Task: estimate the LDA result for tetragonal MgGeAs2 (magnesium germanium diarsenide) (space group I-42d) (at 0.5 GPa).
Answer: theoretical E_g (direct) 0.665 eV

Q: What does WC give for tetragonal Ag1 Cu5 Ni2 (space group I4/mmm)?
A: The theoretical bandgap energy is 0.00 eV.

Q: What does WC give for TiNi4Pt (space group F-43m) (at 10 GPa)?
A: The D(E) averaged from about 0.2 eV below to about 0.2 eV above E_F is 0.976 states/eV per atom.

Q: What does r2SCAN give for orthorhombic Al1 Mg2 Si2 (space group Immm) (uniaxially strained by +1.6% along [010])?
A: The lattice parameter a is 3.946 Å, the lattice constant b is 5.634 Å, the lattice parameter c is 8.147 Å, the D_calc is 2.416 g cm⁻³, the mean nearest-neighbor separation is 2.592 Å and the shortest Al–neighbor distance in the first coordination shell is 2.567 Å.

Q: What does revM06 give for rhombohedral Be1 Br6 Ge1 K1 Na1 (space group R3)?
A: The theoretical E_g (direct) is 6.217 eV.

Q: What does HSE06 give for In3Ga2As3Sb2 (space group I-4m2) (-2.4% uniaxial strain along [100], other dimensions held)?
A: The theoretical bandgap energy is 0.25 eV.

Task: estimate the PBEsol result for tetragonal Cu1 Np1 O1 P1 (space group P4/nmm) (uniaxially strained by +1.6% along [001]).
Answer: volume 14.0 Å^3/atom
Experimentally, unstrained Cu1 Np1 O1 P1 (P4/nmm) has a volume of 14.57 Å³/atom (100 K, diffraction).

Task: estimate the HSE06 result for tetragonal Al4 Mg1 Pt5 (space group P4/mmm).
Answer: ΔE_f -1.11 eV/atom

Task: estimate the PET-OMAD-S (machine-learned potential) result for trigonal Au2 Hg2 Mg3 Sb4 (space group P-3m1) (remark: without LO-TO splitting).
Answer: highest-frequency Γ mode without LO–TO splitting 197 cm⁻¹

Task: estimate the PBEsol result for monoclinic Cu3 Ni1 Pd1 (space group C2/c).
Answer: volume 11.8 Å^3/atom

Task: estimate the MACE-MPA-0 (machine-learned potential) result for tetragonal Al1 Fe2 Ga1 Ir2 Ti2 (space group P-4m2).
Answer: c44 115.8 GPa, polycrystalline Poisson's ratio ν (Hill average) 0.297, longitudinal wave velocity of the polycrystalline aggregate 5.549 km/s, polycrystalline transverse sound velocity 2.979 km/s and Debye temperature from elastic constants 415.6 K

Q: What does r2SCAN give for tetragonal Co1 Ru1 W2 (space group P4/mmm)?
A: The bulk modulus B_0 is 313 GPa.

Q: What does HSE06 give for HfCoCu4 (space group F-43m)?
A: The theoretical bandgap energy is 0.00 eV.

Q: What does PBEsol give for monoclinic Ga2 S1 Se1 Te1 (space group Cm)?
A: The volume is 25.8 Å^3/atom.

Q: What does HSE06 give for cubic Co2 Ge1 V1 (space group Fm-3m) (remark: doubtful: a label or description may not fit the structure that was computed)?
A: The c11 is 217.5 GPa and the c12 is 234.3 GPa.

Task: estimate the rev-vdW-DF2 result for trigonal S1 Se2 Te3 Zr3 (space group P3m1).
Answer: volume 27.0 Å^3/atom

Task: estimate the HSE06 result for monoclinic Au3 Cu1 Re1 (space group C2/c) (remark: doubtful).
Answer: volume 16.2 Å^3/atom

Task: estimate the SOGGA result for trigonal Cd2 Cs1 P1 Rb1 Sb1 (space group P-3m1).
Answer: volume 34.0 Å^3/atom

Task: estimate the MACE-MPA-0+D3(BJ) (machine-learned potential) result for cubic cadmium(II) selenide (space group F-43m) (remark: without LO-TO splitting).
Answer: highest-frequency Γ mode without LO–TO splitting 158 cm⁻¹
In the lab, CdSe (F-43m) shows a zone-centre TO phonon of 169 cm⁻¹ (zincblende, 300 K).

Task: estimate the r²SCAN+D3(BJ)-ATM result for rhombohedral In1 S1 Sc2 (space group R-3m) (uniaxially strained by -3% along [1-100]).
Answer: D(E) averaged from about 0.2 eV below to about 0.2 eV above E_F 0.481 states/eV per atom, mean carrier speed at the Fermi energy 4.206 10⁵ m/s, strain energy 5.927 meV per atom and uniaxial stress σ (positive in tension) -3.138 GPa

Task: estimate the TASK result for Ba4CaO5 (space group I4/m) (on the lattice of Sr4CaO5).
Answer: theoretical E_g (direct) 3.199 eV

Q: What does HSE06 give for cubic Bi1 Br6 In1 Rb2 (space group Fm-3m)?
A: The strong-absorption onset (α = 10 μm⁻¹) is 2.163 eV, the R(589 nm) is 20.64 %, the optical constant n at 589 nm is 2.588, the k (589 nm) is 0.413, the optical constant n at 193 nm is 1.323 and the k (193 nm) is 0.710.

Task: estimate the mBJ result for CaMgZr2O6 (space group Pmn21).
Answer: effective mass of electrons 1.34 m_0

Q: What does LDA give for tetragonal Al2 Fe3 Ga1 (space group P4/mmm) (remark: doubtful)?
A: The D(E) averaged from about 0.2 eV below to about 0.2 eV above E_F is 1.085 states/eV per atom, the spin polarization P close to the Fermi level is -61.88 %, the magnetocrystalline anisotropy K per atom (K > 0 for an easy axis) is 0.001 meV per atom and the E_MCA/V (easy axis positive) is 0.019 MJ/m³.

Task: estimate the PBEsol result for rhombohedral Ga1 S2 V1 (space group R-3m).
Answer: D(E) averaged from about 0.2 eV below to about 0.2 eV above E_F 0.449 states/eV per atom and mean carrier speed at the Fermi energy 4.764 10⁵ m/s

Task: estimate the rVV10 result for monoclinic C14H18Ag2Cl4N2 (space group C2/m).
Answer: volume 11.1 Å^3/atom

Q: What does r2SCAN give for tetragonal Dy1 Ni1 Sb1 (space group P4_2/mmc)?
A: The theoretical bandgap energy is 0.00 eV.
In the lab, Dy1 Ni1 Sb1 (F-43m) shows a band gap of 0.13 eV (quoted experiment).

Task: estimate the PET-OMAD-S+D3(BJ) (machine-learned potential) result for trigonal Ga2 In1 Se2 Te1 (space group P3m1).
Answer: volume 26.0 Å^3/atom

Q: What does PBEsol give for monoclinic Cu2 La3 Li4 (space group C2/m)?
A: The volume is 23.8 Å^3/atom.

Task: estimate the PBEsol result for C5Ge4Si7 (space group Pm).
Answer: ΔE_f 0.52 eV/atom

Q: What does GAM give for tetragonal Cu5 Li4 (space group I4/mmm)?
A: The ΔE_f is 0.12 eV/atom.

Q: What does MS-B86bl give for L12 TiIr3 (space group Pm-3m) (at 4 GPa)?
A: The volume is 13.9 Å^3/atom.
In the lab, TiIr3 (Pm-3m) at ambient pressure shows a volume of 14.36 Å³/atom (diffraction).